DFT results

YMgAl4 (F-43m)
functional: MACE-MPA-0 (machine-learned potential)
softest optical mode frequency at q = 0 (negative if unstable): 138.3 cm-1

CdZn3SeTe3 (Amm2)
functional: PBEsol+D3(BJ)
remark: doubtful
ε∞ (isotropic average): 8.681
direction-averaged n(0): 2.946

OsPt2 intermetallic (P-3m1)
functional: DFT-r2SCAN
average DOS within approximately ±0.2 eV of the Fermi level: 1.064 states/eV per atom
average vF: 4.802 10⁵ m/s
orientationally averaged unscreened plasma frequency: 7.683 eV
basal-plane Drude plasma energy ħω_p: 8.114 eV
ωp ∥ c: 6.739 eV
direction-averaged ρλ: 5.093 10⁻¹⁶ Ω m²

Hf3Ge (hafnium germanide) (Pm-3m)
functional: DFT-r2SCAN
formation energy from the elements: -0.3 eV atom⁻¹

HfTaNbMo3 (Cmm2)
functional: DFT-PBEsol
formation energy from the elements: 0.0 eV atom⁻¹

V7Ir intermetallic (I4/mmm)
functional: DFT-PBEsol
average DOS within approximately ±0.2 eV of the Fermi level: 0.864 states/eV per atom
GH: 81.34 GPa
Young's modulus (Voigt–Reuss–Hill average): 218.1 GPa
C11: 328.7 GPa
C12: 197.8 GPa
C13: 158.8 GPa

La2InFeO6 (lanthanum indium iron oxide) (R-3), using the La2GaFeO6 cell parameters
functional: HISS
maximum atom-resolved spin moment: 4.171 μ_B

TaSi2 (tantalum silicide) (P4/nmm), using the TaGe2 cell parameters
functional: DFT-PBEsol
average DOS within approximately ±0.2 eV of the Fermi level: 0.442 states/eV per atom
orientationally averaged unscreened plasma frequency: 4.079 eV
basal-plane Drude plasma energy ħω_p: 4.485 eV
ωp ∥ c: 3.111 eV
direction-averaged ρλ: 14.78 10⁻¹⁶ Ω m²
in-plane ρ0 × λ (⊥ c): 12.37 10⁻¹⁶ Ω m²
measured: unstrained TaSi2 (P6222): plasma energy 2.6 eV (optical), plasma energy 3.45 eV (optical)

CdInNO (Pmc21)
functional: DFT-PBEsol
remark: without LO-TO splitting
maximum zone-center phonon frequency (no LO-TO splitting): 584 cm-1

delafossite AgAlO2 (R-3m)
functional: DFT-PBEsol
remark: without LO-TO splitting
maximum zone-center phonon frequency (no LO-TO splitting): 693 cm-1
measured: highest zone-centre phonon 711 cm⁻¹ (3-layer polytype, powder, Raman)

SbSBr (C2/m)
functional: DFT (LDA)
average volume per atom: 25 Å³/atom
measured: SbSBr (Pnma): volume 26.01 Å³/atom (diffraction)

Sr2Ge4Sb3As (Cm)
functional: DFT (LDA)
remark: doubtful: the gap is so narrow that the bands may be crossed or inverted
theoretical minimum direct energy gap: 0.186 eV

ZrPdLi intermetallic (Fmm2)
functional: PBEsol+DMFT
largest persistent d-electron local moment in the paramagnet: 0.009 μ_B
instantaneous d-shell moment (maximum over sites): 0.783 μ_B
mass enhancement m*/m: 1.006

Mg3InAlS6 (R3m)
functional: rVV10
electron band mass: 0.28 m₀

Sc6O (scandium oxide) (P-31m)
functional: DFT-r2SCAN
lattice parameter along the a axis: 5.703 Å
length of lattice vector c: 5.217 Å
mass density: 3.229 g/cm^3
⟨dNN⟩: 2.241 Å
shortest O–X distance (X in the first shell): 2.241 Å
largest O–ligand distance in the first coordination shell: 2.241 Å

TaMnIrNi intermetallic (Pmmm)
functional: r2SCAN+rVV10
average DOS within approximately ±0.2 eV of the Fermi level: 0.503 states/eV per atom
average vF: 4.210 10⁵ m/s
spin polarisation of the electronic states near the Fermi level: -72.35 %
maximum atom-resolved spin moment: 3.125 μ_B

YAlPAs (R3m)
functional: MS1
theoretical band gap: 1.6 eV

Ti2AlAg intermetallic (P4/mmm)
functional: DFT (LDA)
average volume per atom: 15 Å³/atom

KInS (potassium indium sulfide) (P21/m), +3% (001) biaxial strain, out-of-plane dimension fixed
functional: DFT-r2SCAN
theoretical band gap: 1.2 eV

AlGaN2 (aluminum gallium nitride) (P-4m2)
functional: PET-MAD-S 1.6 (machine-learned potential)
average volume per atom: 11 Å³/atom

KHClI (Pm), at a pressure of 8 GPa
functional: DFT-r2SCAN
mass density: 3.735 g/cm^3
⟨dNN⟩: 1.974 Å
shortest K–X distance (X in the first shell): 3.001 Å
largest K–ligand distance in the first coordination shell: 3.353 Å
ΔV/V: -39.33 %

Ta4Cr3 intermetallic (P6/mmm), +3.6% strain along the [0001] axis, no transverse cell relaxation
functional: PET-OMat-S (machine-learned potential)
remark: without LO-TO splitting
maximum zone-center phonon frequency (no LO-TO splitting): 302 cm-1

BeCd3Te4 (beryllium cadmium telluride) (Pmm2)
functional: DFT-r2SCAN
average volume per atom: 32 Å³/atom

Ga2AlPSb2 (I-4m2), using the Ga2AlAsSb2 cell parameters
functional: DFT-HSE06
remark: without LO-TO splitting
maximum zone-center phonon frequency (no LO-TO splitting): 271 cm-1

Sr2ScWS3O3 (Cm)
functional: OFR2
remark: doubtful: a missing or small moment may come from starting with too little spin, or none
average DOS within approximately ±0.2 eV of the Fermi level: 0.256 states/eV per atom

PtAl3 intermetallic (R-3m)
functional: DFT-r2SCAN
softest optical mode frequency at q = 0 (negative if unstable): 111.5 cm-1

Mg6SSe2Te3 (Pm), +2.4% (100) biaxial strain, out-of-plane dimension fixed
functional: DFT-r2SCAN
softest optical mode frequency at q = 0 (negative if unstable): 44.34 cm-1
ε∞ (isotropic average): 4.609
direction-averaged n(0): 2.147

TaSb2 (tantalum antimonide) (Immm)
functional: PET-MAD-S 1.6 (machine-learned potential)
remark: doubtful: it relaxed to a cell whose proportions differ from the given one's by over 8%
average volume per atom: 25 Å³/atom

Ni2Al intermetallic (Cmc21), at a pressure of 10 GPa
functional: HISS
average DOS within approximately ±0.2 eV of the Fermi level: 0.314 states/eV per atom

cubic SrCl2
functional: HSE06+D3
theoretical band gap: 6.6 eV
measured: band gap 7.5 eV

YSc5AlN7 (yttrium scandium aluminum nitride) (R3m), -3% strain along the [1-100] axis, no transverse cell relaxation
functional: DFT-PBEsol
softest optical mode frequency at q = 0 (negative if unstable): 89.26 cm-1

LuLaC2 (lutetium lanthanum carbide) (R-3m), using the LuLaO2 cell parameters
functional: WC
remark: doubtful
average vF: 2.528 10⁵ m/s